Relaxed structures from a DFT study of interstitial Ni in Ga2O3 (C2/m)

They can include metastable forms and reference structures, such as a clean host or a free molecule. Learned potentials proposed many of the starting structures, and made any amorphous part.

A periodic cell (Ga32NiO48, charge +1, atomic moments summing to 1 μB), relaxed in r2SCAN with forces of up to 0.20 eV/Å left:
81
Lattice="7.5168 1.5199 -5.6385 -6.1282 7.5993 -0.0024 4.7396 7.5993 5.6432" pbc="T T T"
O 3.42 6.092 -5.294
Ga 5.252 3.016 -4.604
Ga 5.267 6.088 -4.602
O 7.143 2.997 -4.331
O 1.082 7.594 -4.269
Ga 2.086 6.077 -3.989
Ga 2.063 9.119 -4.008
O 4.9 1.494 -3.457
O 4.948 4.557 -3.452
O 4.922 7.609 -3.445
Ni 3.689 11.248 -2.811
O 2.593 3.037 -2.209
O 2.575 6.097 -2.216
O 8.709 7.57 -2.211
O 2.6 9.242 -2.232
O 2.227 12.179 -2.226
Ga 5.437 4.562 -1.689
Ga -0.687 6.066 -1.672
Ga 5.386 7.596 -1.677
Ga -0.745 9.079 -1.702
Ga 5.581 10.618 -1.496
O 0.301 4.539 -1.391
O 0.317 7.599 -1.422
O 0.215 10.599 -1.361
O 6.379 6.097 -1.342
O 6.462 9.053 -1.336
O 6.477 12.188 -1.332
Ga 2.193 1.515 -1.06
Ga 2.21 4.563 -1.071
Ga 2.21 7.607 -1.054
Ga 8.363 9.092 -1.055
Ga 8.283 6.111 -1.018
Ga 2.062 10.62 -0.911
O 4.1 4.563 -0.366
O -2.036 6.086 -0.377
O 4.067 7.617 -0.36
O -2.044 9.103 -0.363
O 10.209 9.09 -0.363
O 4.068 13.644 -0.379
O 4.092 10.632 -0.321
O 2.024 3.03 0.323
O 2.047 6.052 0.34
O 8.145 10.63 0.339
O -4.085 7.611 0.359
O 8.155 7.575 0.359
O 2.011 9.099 0.352
O 2.023 12.162 0.354
Ga -2.106 10.647 0.929
Ga 3.906 6.057 1.043
Ga -2.164 7.547 0.997
Ga 3.913 15.179 1.039
Ga 3.909 9.102 1.062
Ga 3.921 12.148 1.051
O -0.347 4.606 1.321
O -0.26 7.562 1.323
O -0.243 10.66 1.346
O 5.8 6.074 1.402
O 5.818 9.126 1.378
O 5.83 12.15 1.382
Ga 0.535 3.042 1.491
Ga 0.731 6.062 1.658
Ga 6.809 7.6 1.657
Ga 0.671 9.1 1.676
Ga 6.835 10.635 1.676
Ga 0.714 12.184 1.685
O 3.522 4.453 2.208
O 3.539 7.572 2.202
O -2.249 9.069 2.209
O 3.522 10.627 2.2
O 3.567 13.665 2.198
O 1.161 9.107 3.437
O 1.207 12.17 3.439
O 1.162 15.199 3.428
Ga 4.031 7.587 3.974
Ga 4.02 10.63 3.958
Ga -2.09 12.144 3.977
O 5.026 9.114 4.249
O -1.099 13.666 4.254
Ga 0.854 10.65 4.586
Ga 0.813 13.683 4.584
O 2.704 10.634 5.286

A periodic cell (Ga32NiO48, charge +4), relaxed in DD-RSH-CAM with forces of up to 0.26 eV/Å left:
81
Lattice="7.5168 1.5199 -5.6385 -6.1282 7.5993 -0.0024 4.7396 7.5993 5.6432" pbc="T T T"
O 3.407 6.077 -5.271
Ga 5.335 3.067 -4.657
Ga 5.31 6.073 -4.597
O 7.227 3.052 -4.278
O 1.091 7.565 -4.271
Ga 2.059 6.052 -3.983
Ga 8.151 4.585 -3.931
Ga 1.977 9.099 -3.91
O 5.066 1.518 -3.521
O 5.004 7.597 -3.454
O 5.022 4.54 -3.434
O 2.655 2.863 -2.191
O 2.522 6.044 -2.213
O 8.616 7.626 -2.206
O 2.49 9.121 -2.17
O 2.529 12.169 -2.19
Ga 4.01 1.479 -2.138
Ga 5.385 4.596 -1.661
Ga 5.498 7.579 -1.708
Ga 5.535 10.659 -1.728
Ga -0.67 6.096 -1.618
O 0.321 4.538 -1.405
O 6.417 9.11 -1.352
O 6.414 12.197 -1.361
O 6.423 6.058 -1.346
O 0.301 10.664 -1.261
O 0.319 7.529 -1.08
Ga 2.233 7.553 -1.087
Ga 2.34 10.678 -1.051
Ga 2.196 4.586 -1.007
Ga 8.332 6.088 -1.039
Ga 8.306 9.096 -0.977
Ga 1.883 1.532 -0.733
O 4.04 4.561 -0.395
O -2.094 6.088 -0.386
O 4.131 7.58 -0.399
O 10.206 9.116 -0.384
O 4.181 10.639 -0.386
O 4.099 13.688 -0.363
O -2.06 9.077 -0.323
Ni -0.002 9.143 -0.009
O 2.06 9.16 0.315
O 2.001 3.056 0.4
O 2.096 6.073 0.39
O -4.188 7.595 0.384
O 8.184 7.577 0.372
O 8.17 10.648 0.395
O 2.083 12.154 0.385
Ga 4.23 9.105 0.741
Ga 3.936 6.04 1
Ga -2.337 7.562 1.034
Ga 3.963 15.165 1.002
Ga -2.219 10.679 1.105
O -0.326 10.701 1.121
Ga 3.912 12.215 1.058
O -0.275 7.575 1.209
O -0.294 4.583 1.345
O 5.801 6.099 1.409
O 5.92 9.101 1.409
O 5.797 12.115 1.44
Ga 6.85 7.549 1.642
Ga 0.656 12.132 1.625
Ga 0.748 6.045 1.655
Ga 6.842 10.654 1.663
Ga 2.092 9.172 2.132
O 3.592 4.597 2.216
O 3.456 7.791 2.19
O -2.494 9.103 2.17
O 3.465 10.522 2.214
O 3.629 13.698 2.246
O 1.105 12.147 3.406
O 1.257 15.327 3.429
O 1.059 9.126 3.533
Ga 4.009 7.589 3.975
Ga 4.005 10.69 4.001
Ga -2.072 12.189 3.984
O 4.935 9.14 4.239
O -1.074 13.728 4.203
Ga 0.767 10.679 4.645
Ga 0.809 13.626 4.59
O 2.676 10.667 5.277

A periodic cell (Ga32NiO48, charge +2, net moment 2 μB), relaxed in DD-RSH-CAM with forces of up to 0.11 eV/Å left:
81
Lattice="7.5168 1.5199 -5.6385 -6.1282 7.5993 -0.0024 4.7396 7.5993 5.6432" pbc="T T T"
O 3.43 6.198 -5.269
Ga 5.204 3.097 -4.603
Ga 5.269 6.154 -4.593
O 0.968 7.494 -4.365
O 7.07 3.101 -4.342
Ga 1.72 9.089 -4.163
Ga 8.107 4.579 -4.047
Ga 2.06 6.058 -4.015
O 4.969 1.523 -3.471
O 4.914 4.644 -3.462
O 4.983 7.791 -3.391
Ni 3.744 9.888 -2.845
O 2.181 9.071 -2.303
O 2.508 11.984 -2.29
O 2.504 3.037 -2.171
O 2.45 6.077 -2.232
O 8.703 7.534 -2.214
Ga 5.362 4.594 -1.697
Ga -0.726 6.062 -1.671
Ga -0.765 9.112 -1.692
Ga 5.51 7.599 -1.631
Ga 5.766 10.688 -1.516
O 0.247 4.549 -1.387
O 6.444 6.048 -1.413
O 0.206 7.592 -1.366
O 0.161 10.656 -1.396
O 6.546 9.077 -1.335
O 6.521 12.282 -1.314
Ga 2.16 4.563 -1.051
Ga 8.348 6.025 -1.083
Ga 8.413 9.081 -1.073
Ga 2.13 1.552 -0.963
Ga 2.116 7.548 -1.049
Ga 1.99 10.634 -0.969
O 4.118 10.429 -0.663
O 4.064 4.583 -0.373
O -2.079 6.144 -0.36
O 4.076 7.593 -0.438
O 10.207 9.11 -0.407
O 4.059 13.58 -0.41
O -2.056 9.127 -0.338
O 2.037 6.075 0.335
O 2.029 9.13 0.297
O 2.051 12.114 0.318
O 2.025 3.065 0.4
O 8.165 7.549 0.375
O 8.15 10.666 0.373
O -4.147 7.833 0.628
Ga -2.015 7.623 0.926
Ga 3.97 9.107 0.926
Ga 3.94 6.095 1.012
Ga -2.143 10.709 1.009
Ga 3.828 15.173 1.046
Ga 3.921 12.199 1.061
O 5.854 6.109 1.349
O 5.856 9.122 1.344
O -0.233 10.665 1.325
O 5.824 12.132 1.33
O -0.344 4.61 1.374
O -0.187 7.601 1.354
Ga 0.699 12.196 1.629
Ga 0.74 6.064 1.658
Ga 6.83 7.618 1.694
Ga 0.738 9.146 1.652
Ga 6.823 10.635 1.696
O 3.597 7.621 2.133
O 3.628 10.629 2.095
O 3.652 4.581 2.193
O 3.538 13.661 2.206
O -2.207 9.187 2.262
O 1.132 9.134 3.432
O 1.174 12.194 3.395
O 1.083 15.227 3.509
Ga 4.017 7.622 3.91
Ga 4.009 10.64 3.912
Ga -2.087 12.2 3.974
O 4.984 9.135 4.262
O -1.112 13.725 4.274
Ga 0.792 13.655 4.54
Ga 0.884 10.683 4.556
O 2.675 10.709 5.23

A periodic cell (Ga32NiO48, charge +3, net moment 3 μB), relaxed in DD-RSH-CAM with forces of up to 0.19 eV/Å left:
81
Lattice="7.5168 1.5199 -5.6385 -6.1282 7.5993 -0.0024 4.7396 7.5993 5.6432" pbc="T T T"
O 3.418 6.073 -5.256
Ga 5.354 3.066 -4.646
Ga 5.319 6.057 -4.564
O 7.271 3.055 -4.321
O 1.115 7.576 -4.29
Ga 2.05 6.042 -3.987
Ga 8.152 4.621 -3.946
Ga 2.026 9.105 -3.914
O 5.037 1.513 -3.562
O 5.069 4.516 -3.405
O 4.998 7.578 -3.441
O 2.655 2.859 -2.188
O 2.525 6.024 -2.22
O 8.58 7.645 -2.223
O 2.602 9.108 -2.196
O 2.524 12.19 -2.206
Ga 4.039 1.499 -2.138
Ga 5.492 7.541 -1.695
Ga 5.492 10.655 -1.729
Ga 5.497 4.454 -1.618
Ga -0.631 6.162 -1.627
O 0.319 4.565 -1.418
O 6.421 6.023 -1.335
O 0.338 7.676 -1.272
O 6.371 9.106 -1.317
O 0.343 10.539 -1.273
O 6.396 12.186 -1.341
Ga 8.324 6.102 -1.064
Ga 2.229 7.556 -1.131
Ga 2.239 10.673 -1.11
Ga 2.209 4.58 -0.997
Ga 8.28 9.094 -0.979
Ga 1.873 1.528 -0.735
O 4.074 4.527 -0.371
O -2.059 6.106 -0.395
O 4.123 7.565 -0.385
O 10.208 9.107 -0.387
O 4.125 10.646 -0.385
O 4.093 13.696 -0.378
O -1.973 9.121 -0.322
Ni 0.012 9.119 -0.009
O 2.013 9.12 0.321
O 1.999 3.062 0.377
O 2.061 6.089 0.371
O -4.131 7.602 0.373
O 8.17 7.578 0.362
O 8.162 10.654 0.413
O 2.057 12.159 0.392
Ga 4.197 9.111 0.727
Ga 3.914 6.041 0.993
Ga 3.884 12.206 1.034
Ga 3.971 15.169 0.99
Ga -2.218 7.57 1.093
Ga -2.208 10.669 1.116
O -0.293 4.621 1.337
O -0.314 7.707 1.274
O -0.308 10.555 1.276
O 5.797 6.073 1.419
O 5.89 9.087 1.419
O 5.78 12.105 1.436
Ga 0.645 6.184 1.624
Ga 6.843 7.534 1.641
Ga 0.638 12.084 1.631
Ga 6.825 10.639 1.667
Ga 2.051 9.145 2.144
O 3.608 4.597 2.216
O 3.436 7.779 2.192
O -2.588 9.126 2.186
O 3.427 10.509 2.218
O 3.646 13.702 2.23
O 1.086 12.149 3.422
O 1.276 15.341 3.424
O 1.083 9.132 3.586
Ga 4.007 7.596 3.973
Ga 3.992 10.717 3.997
Ga -2.059 12.196 3.984
O 4.931 9.155 4.216
O -1.059 13.739 4.206
Ga 0.845 13.648 4.609
Ga 0.759 10.679 4.665
O 2.684 10.673 5.294

A periodic cell (Ga32NiO48, charge +4), relaxed in DD-RSH-CAM with forces of up to 0.34 eV/Å left:
81
Lattice="7.5168 1.5199 -5.6385 -6.1282 7.5993 -0.0024 4.7396 7.5993 5.6432" pbc="T T T"
O 3.416 6.059 -5.248
Ga 5.351 3.063 -4.648
Ga 5.307 6.054 -4.557
O 7.249 3.035 -4.307
O 1.088 7.571 -4.249
Ga 2.059 6.059 -3.974
Ga 8.119 4.593 -3.937
Ga 2.011 9.096 -3.907
O 5.069 1.519 -3.523
O 5.055 4.518 -3.4
O 4.975 7.578 -3.428
O 2.654 2.924 -2.203
O 2.521 6.054 -2.206
O 8.59 7.638 -2.23
O 2.501 9.111 -2.162
O 2.517 12.176 -2.204
Ga 4.022 1.567 -2.134
Ga -0.754 6.024 -1.664
Ga 5.514 7.57 -1.696
Ga 5.508 10.667 -1.734
Ga 5.453 4.531 -1.612
O 0.297 4.525 -1.444
O 6.431 12.19 -1.387
O 6.428 6.055 -1.325
O 0.286 7.563 -1.278
O 6.388 9.125 -1.326
Ga 8.335 6.107 -1.081
Ga 2.316 7.558 -1.06
O 0.313 10.688 -1.082
Ga 2.228 10.688 -1.071
Ga 2.186 4.588 -1.022
Ga 8.287 9.095 -0.989
Ga 1.891 1.49 -0.734
O 4.046 4.548 -0.36
O -2.098 6.067 -0.397
O 4.164 7.589 -0.364
O 10.204 9.106 -0.382
O 4.14 10.67 -0.399
O 4.104 13.704 -0.396
O -2.06 9.161 -0.319
Ni -0.004 9.091 -0.008
O 2.049 9.084 0.312
O 1.951 3.056 0.368
O 2.062 6.096 0.361
O -4.137 7.573 0.402
O 8.179 7.594 0.369
O 8.177 10.653 0.394
O 2.104 12.178 0.392
Ga 4.229 9.154 0.742
Ga 3.924 6.059 1.027
Ga -2.328 10.683 1.045
Ga 3.935 12.225 0.978
Ga 3.955 15.179 0.985
Ga -2.223 7.555 1.094
O -0.332 7.567 1.142
O -0.264 10.678 1.222
O -0.31 4.589 1.331
O 5.822 6.114 1.439
O 5.913 9.128 1.42
O 5.795 12.129 1.417
Ga 0.652 6.124 1.622
Ga 6.857 7.587 1.656
Ga 6.848 10.675 1.655
Ga 0.754 12.221 1.653
Ga 2.086 9.063 2.129
O 3.616 4.581 2.203
O 3.46 7.708 2.207
O -2.512 9.145 2.163
O 3.45 10.44 2.196
O 3.608 13.686 2.202
O 1.126 12.153 3.432
O 1.279 15.388 3.443
O 1.06 9.122 3.533
Ga 4.013 7.564 3.992
Ga 4.001 10.65 3.984
Ga -2.053 12.183 3.97
O 4.947 9.111 4.226
O -1.054 13.714 4.225
Ga 0.785 10.662 4.657
Ga 0.811 13.623 4.656
O 2.685 10.647 5.279

A periodic cell (Ga32NiO48), relaxed in DD-RSH-CAM with forces of up to 0.12 eV/Å left:
81
Lattice="7.5168 1.5199 -5.6385 -6.1282 7.5993 -0.0024 4.7396 7.5993 5.6432" pbc="T T T"
O 3.426 6.086 -5.265
Ga 5.273 3.017 -4.609
Ga 5.28 6.085 -4.599
O 7.161 3.006 -4.333
O 1.101 7.603 -4.286
Ga 2.064 6.078 -3.991
Ga 2.074 9.132 -3.971
O 4.978 1.488 -3.466
O 5.006 4.553 -3.457
O 4.992 7.602 -3.442
Ni 3.743 11.388 -2.821
O 2.531 3.029 -2.232
O 2.498 6.065 -2.215
O 8.637 7.578 -2.21
O 2.439 9.098 -2.169
O 2.223 12.182 -2.188
Ga 5.445 4.557 -1.687
Ga -0.714 6.054 -1.678
Ga 5.403 7.595 -1.664
Ga -0.721 9.082 -1.697
Ga 5.557 10.617 -1.528
O 0.27 4.542 -1.388
O 0.254 7.572 -1.375
O 0.221 10.603 -1.357
O 6.377 6.09 -1.349
O 6.446 9.065 -1.325
O 6.466 12.175 -1.323
Ga 2.187 1.523 -1.062
Ga 2.188 4.545 -1.079
Ga 8.351 9.095 -1.054
Ga 8.282 6.102 -1.007
Ga 2.166 7.561 -1.034
Ga 2.09 10.588 -0.942
O 4.093 4.554 -0.402
O -2.061 6.08 -0.385
O 4.065 7.592 -0.372
O -2.053 9.116 -0.394
O 10.202 9.093 -0.389
O 4.068 13.656 -0.397
O 4.097 10.603 -0.305
O 2.018 3.06 0.282
O 2.044 6.072 0.358
O -4.085 7.602 0.379
O 8.172 7.579 0.372
O 2.018 9.109 0.389
O 8.163 10.624 0.364
O 2.035 12.14 0.383
Ga -2.116 10.672 0.93
Ga 3.943 6.098 1.019
Ga -2.172 7.56 0.995
Ga 3.925 12.138 1.046
Ga 3.94 15.175 1.021
Ga 3.925 9.115 1.062
O -0.331 4.591 1.311
O -0.268 7.572 1.339
O -0.245 10.656 1.343
O 5.854 6.088 1.363
O 5.842 9.117 1.371
O 5.835 12.152 1.363
Ga 0.562 3.041 1.514
Ga 0.706 6.065 1.65
Ga 6.825 7.605 1.665
Ga 0.664 9.105 1.673
Ga 6.817 10.637 1.653
Ga 0.7 12.177 1.682
O 3.668 4.563 2.157
O 3.613 7.596 2.199
O -2.25 9.077 2.183
O 3.585 10.631 2.214
O 3.612 13.663 2.185
O 1.105 9.108 3.443
O 1.112 15.196 3.443
O 1.133 12.171 3.452
Ga 4.047 7.584 3.976
Ga 4.033 10.622 3.974
Ga -2.091 12.13 3.955
O 5.017 9.108 4.264
O -1.118 13.658 4.269
Ga 0.838 10.644 4.595
Ga 0.783 13.683 4.606
O 2.688 10.637 5.264
